At the GGA-PBE level, CGaTa2 MAX phase (+0.5% uniaxial strain along [0001]) shows a lattice parameter a of 3.117 Å, a c-axis length of 13.70 Å, a mass density of 12.79 g/cc, an average nearest-neighbor distance of 2.346 Å, a shortest C–neighbor distance in the first coordination shell of 2.183 Å and a d_max from C to its first coordination shell of 2.183 Å. When unstrained CGaTa2 (P63/mmc) is measured, a = 3.104, c = 13.57 Å (cell quoted from ICSD 617926) and the density is 13.01 g/cm³ (X-ray diffraction). According to GGA-PBE, In4S5Se (space group C2, no. 5) (at 2 GPa) has a lattice parameter a of 11.56 Å, a b lattice parameter of 6.642 Å, a c-axis length of 7.126 Å, a mass density of 5.093 g/cc, an average nearest-neighbor distance of 2.570 Å and a shortest S–neighbor distance in the first coordination shell of 2.549 Å. At the GGA-PBE level, O10P4SbTa (space group Pc, no. 7) (-1.5% biaxial strain in the (010) plane) shows a lattice parameter a of 7.756 Å, a b lattice parameter of 10.25 Å, a c-axis length of 6.666 Å, a mass density of 4.008 g/cc, an average nearest-neighbor distance of 1.677 Å and a shortest O–neighbor distance in the first coordination shell of 1.590 Å. At the GGA-PBE level, AgSbSeTe (space group P3m1) (+1% biaxial strain in the (0001) plane) shows a lattice parameter a of 4.278 Å, a c-axis length of 6.852 Å, a mass density of 6.670 g/cc, an average nearest-neighbor distance of 2.963 Å, a shortest Se–neighbor distance in the first coordination shell of 2.937 Å and a d_max from Se to its first coordination shell of 2.969 Å. At the GGA-PBEsol level, Mn2Ni4PdPt (space group Pmmm, no. 47) shows a lattice parameter a of 3.625 Å, a b lattice parameter of 3.653 Å, a c-axis length of 7.279 Å, a mass density of 11.13 g/cc and an average nearest-neighbor distance of 2.567 Å. According to GGA-PBEsol, CdAs2O6 (space group P-31m) (+1% biaxial strain in the (0001) plane) has a lattice parameter a of 4.929 Å, a c-axis length of 4.846 Å, a mass density of 5.835 g/cc, an average nearest-neighbor distance of 1.911 Å, a shortest As–neighbor distance in the first coordination shell of 1.859 Å and a d_max from As to its first coordination shell of 1.859 Å. Experiment gives unstrained CdAs2O6 (P-31m) a = 4.827, c = 4.866 Å (293 K, diffraction). According to LDA, WGeSi (space group Cm) has a lattice parameter a of 12.14 Å, a b lattice parameter of 4.578 Å, a c-axis length of 4.583 Å, a mass density of 11.34 g/cc, an average nearest-neighbor distance of 2.593 Å and a β angle of the conventional unit cell of 101.0 deg. At the GGA-PBEsol level, CdZnSeTe (space group P3m1) shows a lattice parameter a of 4.264 Å, a c-axis length of 7.132 Å, a mass density of 5.684 g/cc, an average nearest-neighbor distance of 2.587 Å, a shortest Zn–neighbor distance in the first coordination shell of 2.551 Å and a d_max from Zn to its first coordination shell of 2.627 Å. At the PBE+D3(BJ) level, Sb2STe2 (space group R3m) (+0.5% biaxial strain in the (0001) plane) shows a lattice parameter a of 4.165 Å, a c-axis length of 28.52 Å, a mass density of 6.171 g/cc, an average nearest-neighbor distance of 2.904 Å, a shortest Sb–neighbor distance in the first coordination shell of 2.737 Å and a d_max from Sb to its first coordination shell of 3.190 Å. According to r²SCAN, MgMn4S6 (space group R-3, no. 148) has a lattice parameter a of 6.133 Å, a c-axis length of 17.82 Å, a mass density of 3.745 g/cc and an average nearest-neighbor distance of 2.449 Å. According to PBE+U, Ag2CrF4O (space group Cmc2_1, no. 36) has a lattice parameter a of 3.752 Å, a b lattice parameter of 12.50 Å and a c-axis length of 10.40 Å. According to r²SCAN, L10 RhTi (+3.6% biaxial strain in the (001) plane) has a lattice parameter a of 3.047 Å, a c-axis length of 3.217 Å, a mass density of 8.383 g/cc, an average nearest-neighbor distance of 2.689 Å, a shortest Rh–neighbor distance in the first coordination shell of 2.689 Å and a d_max from Rh to its first coordination shell of 3.047 Å. When unstrained RhTi (CuAu type, P4/mmm) is measured, a = 4.173 Å. When unstrained RhTi (phase not stated) is measured, the density is 8.31 g/cm³. According to GGA-PBE, AuInSeTe (space group P3m1) (at 8 GPa) has a lattice parameter a of 4.304 Å, a c-axis length of 6.864 Å, a mass density of 7.816 g/cc, an average nearest-neighbor distance of 2.582 Å, a shortest Te–neighbor distance in the first coordination shell of 2.811 Å and a d_max from Te to its first coordination shell of 2.846 Å. According to GGA-PBE, CoFe2Mn (space group Pmmm, no. 47) (-2.25% uniaxial strain along [100]) has a lattice parameter a of 2.752 Å, a b lattice parameter of 4.050 Å, a c-axis length of 4.058 Å, a mass density of 8.282 g/cc, an average nearest-neighbor distance of 2.448 Å and a shortest Mn–neighbor distance in the first coordination shell of 2.448 Å. At the GGA-PBE level, CoFe2Ni (space group P4/mmm, no. 123) shows a lattice parameter a of 2.914 Å, a mass density of 8.207 g/cc and an average nearest-neighbor distance of 2.471 Å. According to r²SCAN, Cd5Mg3Y2 (space group Amm2, no. 38) has a lattice parameter a of 6.283 Å, a b lattice parameter of 7.026 Å, a c-axis length of 10.98 Å, a mass density of 5.571 g/cc and an average nearest-neighbor distance of 2.845 Å. At the PBE+D3(BJ) level, WTe2 (space group Pmn21) (-2% uniaxial strain along [010]) shows a lattice parameter a of 3.499 Å, a b lattice parameter of 6.138 Å, a c-axis length of 13.77 Å, a mass density of 9.862 g/cc, an average nearest-neighbor distance of 2.743 Å and a shortest W–neighbor distance in the first coordination shell of 2.721 Å. Experimentally, WTe2 (orthorhombic Td, Pmn21) has a = 3.496, b = 6.282, c = 14.073 Å (earlier experimental lattice parameter, on the paper's own axes). Experimentally, unstrained WTe2 (orthorhombic, Pmn21) has a density of 9.43 g/cm³ (298 K). At the GGA-PBE level, Ba2CuO6Tl2 (space group I4/mmm, no. 139) shows a lattice parameter a of 3.905 Å, a c-axis length of 23.82 Å, a mass density of 7.708 g/cc, an average nearest-neighbor distance of 2.140 Å, a shortest Cu–neighbor distance in the first coordination shell of 1.953 Å and a d_max from Cu to its first coordination shell of 1.953 Å. When Ba2CuO6Tl2 (I4/mmm) is measured, a = 3.858, c = 23.206 Å (tetragonal Tl-2201, single crystal, as-grown, non-superconducting, single-crystal X-ray diffraction) and the density is 8.06 g/cm³. According to LDA, WMoN2 (space group Pmm2) (-0.5% biaxial strain in the (010) plane) has a lattice parameter a of 2.815 Å, a b lattice parameter of 2.842 Å, a c-axis length of 4.885 Å, a mass density of 13.08 g/cc, an average nearest-neighbor distance of 2.147 Å and a shortest N–neighbor distance in the first coordination shell of 2.135 Å. According to GGA-PBE, Si2Sn2Sr (space group P-3m1, no. 164) has a lattice parameter a of 4.757 Å, a c-axis length of 6.984 Å, a mass density of 4.625 g/cc, an average nearest-neighbor distance of 2.831 Å, a shortest Sn–neighbor distance in the first coordination shell of 2.713 Å and a d_max from Sn to its first coordination shell of 2.813 Å. At the GGA-PBE level, Al7As5P2 (space group R3m, no. 160) (+1% biaxial strain in the (0001) plane) shows a lattice parameter a of 4.048 Å, a c-axis length of 68.36 Å, a mass density of 3.211 g/cc, an average nearest-neighbor distance of 2.449 Å, a shortest P–neighbor distance in the first coordination shell of 2.388 Å and a d_max from P to its first coordination shell of 2.447 Å. At the r²SCAN level, CaHMgN (space group I-4m2, no. 119) shows a lattice parameter a of 4.640 Å, a c-axis length of 9.921 Å, a mass density of 2.469 g/cc and an average nearest-neighbor distance of 2.248 Å. At the PBE+D3(BJ) level, Al2B4N5As (space group P3m1) (at 1.5 GPa) shows a lattice parameter a of 2.586 Å, a c-axis length of 21.29 Å, a mass density of 3.262 g/cc, an average nearest-neighbor distance of 1.680 Å, a shortest Al–neighbor distance in the first coordination shell of 1.826 Å and a d_max from Al to its first coordination shell of 2.271 Å. At the GGA-PBEsol level, CoFeMnNi5 (space group Pmm2, no. 25) (+3.6% biaxial strain in the (001) plane) shows a lattice parameter a of 3.600 Å, a b lattice parameter of 3.658 Å, a c-axis length of 6.666 Å, a mass density of 8.763 g/cc, an average nearest-neighbor distance of 2.440 Å and a shortest Fe–neighbor distance in the first coordination shell of 2.408 Å. According to r²SCAN, WMo2Si6 (space group C222) (+1% biaxial strain in the (010) plane) has a lattice parameter a of 4.631 Å, a b lattice parameter of 7.905 Å, a c-axis length of 6.654 Å, a mass density of 7.420 g/cc, an average nearest-neighbor distance of 2.575 Å and a shortest Si–neighbor distance in the first coordination shell of 2.564 Å. At the GGA-PBEsol level, Ta2O5 (space group Pmmn) (+1.5% uniaxial strain along [001]) shows a lattice parameter a of 3.839 Å, a b lattice parameter of 12.96 Å, a c-axis length of 3.925 Å, a mass density of 7.514 g/cc, an average nearest-neighbor distance of 1.902 Å and a shortest Ta–neighbor distance in the first coordination shell of 1.858 Å. Measurements on unstrained Ta2O5 (phase not stated) find a density of 8.2 g/cm³ (printed as specific gravity). According to GGA-PBE, MnS2Sn (space group C2/m, no. 12) has a lattice parameter a of 6.668 Å, a b lattice parameter of 3.843 Å, a c-axis length of 6.889 Å, a mass density of 4.733 g/cc, an average nearest-neighbor distance of 2.683 Å and a β angle of the conventional unit cell of 109.1 deg. According to GGA-PBE, Fe3Ni2Pt (space group C2/m, no. 12) has a lattice parameter a of 8.217 Å, a b lattice parameter of 3.642 Å, a c-axis length of 5.188 Å, a mass density of 10.86 g/cc, an average nearest-neighbor distance of 2.528 Å and a β angle of the conventional unit cell of 109.0 deg. According to GGA-PBE, CoNiTe2 (space group P-3m1, no. 164) (-1% uniaxial strain along [0001]) has a lattice parameter a of 3.984 Å, a c-axis length of 5.236 Å, a mass density of 8.601 g/cc, an average nearest-neighbor distance of 2.618 Å and a strain averaged over the two transverse directions of 0.297 %. According to GGA-PBEsol, IrCo3GeSi3 (space group R3) (at 10 GPa) has a lattice parameter a of 6.291 Å, a c-axis length of 7.827 Å, a mass density of 9.764 g/cc, an average nearest-neighbor distance of 2.326 Å, a shortest Co–neighbor distance in the first coordination shell of 2.316 Å and a d_max from Co to its first coordination shell of 2.786 Å. At the PBE+D3(BJ) level, Hf5S6Se4 (space group Cm, no. 8) (-2% biaxial strain in the (001) plane) shows a lattice parameter a of 30.89 Å, a b lattice parameter of 3.577 Å, a c-axis length of 5.971 Å, a mass density of 7.051 g/cc, an average nearest-neighbor distance of 2.552 Å and a shortest Hf–neighbor distance in the first coordination shell of 2.515 Å. At the GGA-PBEsol level, Ce (space group Fm-3m, no. 225) (started as fcc) shows a lattice parameter a of 4.588 Å, a mass density of 9.638 g/cc, an average nearest-neighbor distance of 3.244 Å and a shortest distance between cerium and a neighbouring atom of 3.244 Å. As measured, it has a = 4.82 Å (dense fcc (low-temperature), below 100 K). As measured, Ce (cubic) has a density of 6770 kg/m³ (293 K).